{"formula": "scandium gallium aluminum oxide Sc2GaAlO6", "sg": "P-6m2", "case": "-1.2% biaxial strain in the (0001) plane", "xc": "PBEsol", "mean atomic volume [Å³ per atom]": 10.5}
{"formula": "barium tin sulfide BaSnS3", "sg": "R3m", "xc": "PBE", "mean atomic volume [Å³ per atom]": 26.6}
{"formula": "Ge2V2O5", "sg": "P-3m1", "xc": "rev-vdW-DF2", "mean atomic volume [Å³ per atom]": 12.0}
{"formula": "C", "sg": "Fd-3m", "xc": "PBEsol+D3(BJ)", "mean atomic volume [Å³ per atom]": 5.6, "expt.": "volume 5.67 Å³/atom (283 K, diffraction)"}
{"formula": "molybdenum phosphide MoP", "sg": "P6_3/mmc", "xc": "MACE-MPA-0 (machine-learned potential)", "mean atomic volume [Å³ per atom]": 14.2, "expt.": "MoP (P-6m2): volume 14.35 Å³/atom (diffraction)"}
{"formula": "Pt2S3Se", "sg": "P3m1", "xc": "PBE+D3(BJ)", "mean atomic volume [Å³ per atom]": 19.1}
{"formula": "Ag2Cu3NiSn2", "sg": "Amm2", "case": "+2% biaxial strain in the (001) plane", "xc": "CHGNet 0.3.0 (machine-learned potential)", "mean atomic volume [Å³ per atom]": 16.1}
{"formula": "molybdenum iron boride MoFe2B4", "sg": "Immm", "case": "-1.5% uniaxial strain along [001]", "xc": "MACE-MPA-0 (machine-learned potential)", "mean atomic volume [Å³ per atom]": 8.1, "expt.": "unstrained MoFe2B4 (Immm): volume 8.47 Å³/atom (diffraction)"}